Calculated properties

Formula & Symmetry & System & Functional & Remark & Result & experiment \\
\hline
(001)-oriented GaMgAs surface & C2, no. 5 & thickness t = 22.5 Å & r2SCAN meta-GGA & - & E$_{vac}$ − E$_{CBM}$ 2.99 eV & - \\
PbInAu$_{4}$Sb$_{2}$ & Fmmm, no. 69 & - & BEEF-vdW & - & theoretical band gap 0.00 eV & - \\
NbV7B8 & C2 & - & PET-OMat-S (machine-learned potential) & - & enthalpy of formation -0.79 eV per atom & - \\
half-Heusler BiNiZr & - & point defect Fe$_{\mathrm{Ni}}$, on 1 of 8 sublattice sites & SevenNet-l3i5 (machine-learned potential) & - & substitution energy 0.13 eV & - \\
ordered In$_{0.2}$Ga$_{0.8}$N & Cm, no. 8 & point defect Mn$_{\mathrm{Ga}}$ (site 3 of 4), on 1 of 12 sublattice sites & DFT (PBEsol) & - & total spin moment per cell 3.987 Bohr magnetons; largest local magnetic moment (spin contribution) 3.077 Bohr magnetons & - \\
(0001)-oriented Al$_{2}$CoFe$_{4}$ surface & R$\bar{3}$m, no. 166 & thickness t = 17.3 Å & DFT (PBEsol) & - & mean nearest-neighbor separation 2.377 Å; geometric slab thickness excluding atomic radii 16.18 Å; shortest interatomic distance 2.318 Å & - \\
AlRu$_{4}$Ta$_{3}$ & P4/mmm, no. 123 & point defect Si$_{\mathrm{Al}}$, on 1 of 4 sublattice sites & r2SCAN+SOC & doubtful: it includes the strain energy of another functional's geometry & substitution energy 0.69 eV & - \\
Sc$_{4}$Mg$_{3}$ & Fmmm, no. 69 & - & PET-MAD-S 1.6 (machine-learned potential) & - & cell volume per atom 24.1 Å³ per atom & - \\
AgS2 & P2/c & neutral Li interstitial, 24-atom cell, S-rich & DFT (PBEsol) & - & defect formation energy -1.58 eV & - \\
K4InBr5 & I4/m & - & DFT (PBEsol) & - & cell volume per atom 35.1 Å³ per atom & - \\
(100)-oriented Hg$_{2}$MgTe$_{3}$ surface & Cmc2$_{1}$, no. 36 & thickness t = 13.7 Å & HSE06 hybrid DFT & - & mean nearest-neighbor separation 2.785 Å; geometric slab thickness excluding atomic radii 11.81 Å; shortest interatomic distance 2.744 Å & - \\
Hf3Zr2N5 & Cm & neutral Hf-on-Zr antisite (site 1 of 2), 30-atom cell & r2SCAN meta-GGA & - & D(E) averaged from about 0.4 eV below to about 0.4 eV above E$_{F}$ 0.305 states/eV per atom & - \\
Cu4Al & P21/m & - & r2SCAN meta-GGA & - & enthalpy of formation -0.16 eV per atom & - \\
AlInV$_{4}$C$_{2}$ & P$\bar{6}$m2, no. 187 & - & HSEsol & - & theoretical band gap 0.00 eV & - \\
BiSrAs & C2/c, no. 15 & - & r2SCAN meta-GGA & doubtful & D(E) averaged from about 0.4 eV below to about 0.4 eV above E$_{F}$ 0.324 states/eV per atom & - \\
(100)-oriented ordered PbSe$_{0.5}$Te$_{0.5}$ surface & I4$_{1}$/amd, no. 141 & thickness t = 6.3 Å & r2SCAN meta-GGA & - & theoretical band gap 1.51 eV & bulk PbSe0.5Te0.5 (alloy, Fm-3m): band gap = 0.3 eV (300 K, optical gap) \\